hexagonal AlNaAsH (P6₃mc), uniaxial [112̄0] strain of +2% by WC -> volume 19 Å³ per atom
orthorhombic Al₄Pd₂Ir (Cmmm) by r2SCAN+SOC -> volume 15 Å³ per atom
anti-rutile dititanium nitride, -1% (110) biaxial strain by r2SCAN-L -> volume 12 Å³ per atom [measured: unstrained Ti2N (P42/mnm): volume 12.37 Å³/atom (diffraction)]
tetragonal Cs₂SeI₄ (I4/mmm), +3% (001) biaxial strain by r2SCAN+D4 -> volume 53 Å³ per atom
tetragonal ZnAgCaSi₂ (I4̄m2), +3% (001) biaxial strain by OFR2 -> volume 19 Å³ per atom
rhombohedral Li₂RbSbBr₆ (R3̄), -0.8% (0001) biaxial strain by LDA -> volume 31 Å³ per atom
ZrRu4Zn2Ge (P4/mmm) by PET-OMat-S (machine-learned potential) -> volume 15 Å³ per atom
cubic CuLi₂P (F4̄3m) by PBEsol -> volume 12 Å³ per atom [measured: CuLi2P (P-3m1): volume 13.68 Å³/atom (diffraction)]
orthorhombic NiIr₂La₂ (Immm), +1.5% (001) biaxial strain by PET-OMat-S (machine-learned potential) -> volume 22 Å³ per atom
10H-silicon carbide (P3m1) by PBEsol -> volume 10 Å³ per atom [measured: volume 10.34 Å³/atom (diffraction)]
cubic SnTiBa₂O₆ (Fm3̄m) by PBEsol -> volume 13 Å³ per atom
trigonal Al₂AsSb (P3m1), pressure: 0.5 GPa by r2SCAN -> volume 26 Å³ per atom